Q: What does GGA-PBEsol give for Ti2TaMo3 (Cmm2)?
A: The resistivity ρ at 300 K is 24.6 μΩ·cm.

Task: estimate the HSE result for monoclinic HfAg (P2_1/m).
Answer: lowest zone-center optical phonon frequency (negative if imaginary) 69.82 cm⁻¹

Q: What does r²SCAN give for hexagonal Y3Au2CuAl3 (P-62m)?
A: The density of states N(E) averaged over approximately E_F ± 0.2 eV is 0.428 states/eV per atom.

Task: estimate the GGA-PBEsol result for rhombohedral LaScS2 (R-3m).
Answer: θ_D^el 377.4 K

Task: estimate the r²SCAN result for LiPbSb (F-43m).
Answer: formation energy from the elements -0.25 eV/atom

Task: estimate the DD-RSH-CAM result for orthorhombic AlB2N3 (Imm2).
Answer: theoretical minimum direct band gap 5.658 eV

Task: estimate the optB88-vdW result for orthorhombic Fe3PtCo2 (Cmmm).
Answer: net magnetization 1.86 μ_B/atom

Q: What does r²SCAN give for trigonal GeSi2 (P-3m1)?
A: The lowest zone-center optical phonon frequency (negative if imaginary) is 79.82 cm⁻¹, the average κ_L at room temperature is 80.34 W/(m K), the κ_ph(300 K) perpendicular to the c axis is 87.31 W/(m K), the κ_L along the c axis at room temperature is 66.39 W/(m K) and the average lattice thermal conductivity of the isotopically pure crystal at room temperature is 93.14 W/(m K).

Q: What does GGA-PBEsol give for KCa2InCl6 (R3) (on the lattice of KCa2InBr6) (remark: without LO-TO splitting)?
A: The top zone-centre optical mode is 220 cm⁻¹.

Q: What does r²SCAN give for tetragonal MgCdSc8Zr2 (I4/mmm)?
A: The density of states N(E) averaged over approximately E_F ± 0.4 eV is 1.324 states/eV per atom.

Experiment gives unstrained HfSe2 (1T, P-3m1) a smallest direct gap of 2.02 eV (reflectivity).
Task: estimate the HSE06+D3(BJ) result for 1T-hafnium diselenide (P-3m1) (+1% uniaxial strain along [0001]).
Answer: theoretical minimum direct band gap 2.242 eV

Task: estimate the GGA-PBEsol result for tetragonal Ag6TaNbS8 (P-4m2).
Answer: mean high-frequency relative permittivity 5.200 and isotropically averaged refractive index n(λ → ∞) 2.280

Task: estimate the GGA-PBEsol result for tetragonal Ba2ZrTaO6 (P4/mmm).
Answer: resistivity ρ at 300 K 18.0 μΩ·cm

Task: estimate the DFT-LDA result for AuGeTe4 (C2/m) (+2.4% biaxial strain in the (010) plane).
Answer: density of states N(E) averaged over approximately E_F ± 0.2 eV 0.539 states/eV per atom

Task: estimate the PET-MAD-S 1.6 (machine-learned potential) result for Nb2ZrC3 (Immm).
Answer: average volume per atom 11.8 Å^3/atom

Task: estimate the GGA-PBEsol result for MgSc2Sn (P4/mmm).
Answer: theoretical bandgap 0.00 eV

Q: What does GGA-PBEsol give for rhombohedral Cd6ZnS7 (R3m)?
A: The elastic modulus C13 is 45.10 GPa, the elastic modulus C33 is 104.8 GPa, the elastic modulus C44 is 16.18 GPa, the Poisson's ratio (Voigt–Reuss–Hill average) is 0.364, the polycrystalline longitudinal elastic wave velocity v_l is 4.283 km s⁻¹ and the isotropic aggregate V_S is 1.978 km s⁻¹.

Q: What does N12 give for Pd2PtAu (P4/mmm)?
A: The density of states N(E) averaged over approximately E_F ± 0.2 eV is 1.568 states/eV per atom and the average band velocity magnitude at E_F is 2.502 10⁵ m/s.

Q: What does DFT-LDA give for rhombohedral LiCdTeI (R3m)?
A: The harmonic mean of the directional hole effective masses is 0.271 mₑ, the polycrystalline shear modulus in the Voigt-Reuss-Hill approximation is 7.67 GPa, the isotropic Young's modulus in the Voigt–Reuss–Hill (VRH) scheme is 21.15 GPa, the elastic modulus C11 is 48.83 GPa and the elastic modulus C12 is 29.79 GPa.

Q: What does PET-MAD-S 1.6+D3(BJ) (machine-learned potential) give for monoclinic InAlGa2TeSe3 (Cm) (-0.8% biaxial strain in the (100) plane)?
A: The average volume per atom is 27.1 Å^3/atom.

Q: What does HSE06+D3(BJ) give for trigonal Ti2SSeTe2 (P3m1)?
A: The average volume per atom is 21.9 Å^3/atom.

Q: What does r²SCAN give for rhombohedral Y2Ga2Al3As7 (R3m)?
A: The harmonic mean of the directional hole effective masses is 0.290 mₑ.

Q: What does r²SCAN give for trigonal Y3TeS2 (P-3m1)?
A: The resistivity ρ at 300 K is 89.4 μΩ·cm.

Q: What does r²SCAN give for RbAlSbH (P3m1) (remark: doubtful)?
A: The electron band mass is 0.16 mₑ.